{"compound": "titanium selenide (TiSe)", "space_group": "No. 62", "system": "-3.6% equibiaxial strain in (001)", "method": "LDA", "volume [Å³ per atom]": 15.8, "lab value": "unstrained TiSe (Pnma): volume = 17.56 Å³/atom (diffraction)"}
{"compound": "Co5Al7 intermetallic", "space_group": "No. 38", "system": "+4.5% shear deformation between [100] and [010]", "method": "r2SCAN", "net moment [μB per atom]": 0.25}
{"compound": "IrCo4", "space_group": "C2/m", "system": "-1.6% uniaxial strain along [100]", "method": "PET-OMat-S (machine-learned potential)", "energy relative to the unstrained cell [meV/atom]": 2.834, "uniaxial stress, positive in tension [GPa]": -4.902}
{"compound": "molybdenum tin telluride (MoSnTe4)", "space_group": "No. 36", "method": "r²SCAN+rVV10", "density [g/cm³]": 6.804, "mean distance to the nearest neighbour [Å]": 2.857, "lattice constant a [Å]": 3.953, "lattice constant b [Å]": 15.99, "lattice constant c [Å]": 11.20, "mean distance from the Mo site to its 8 nearest neighbours [Å]": 2.872}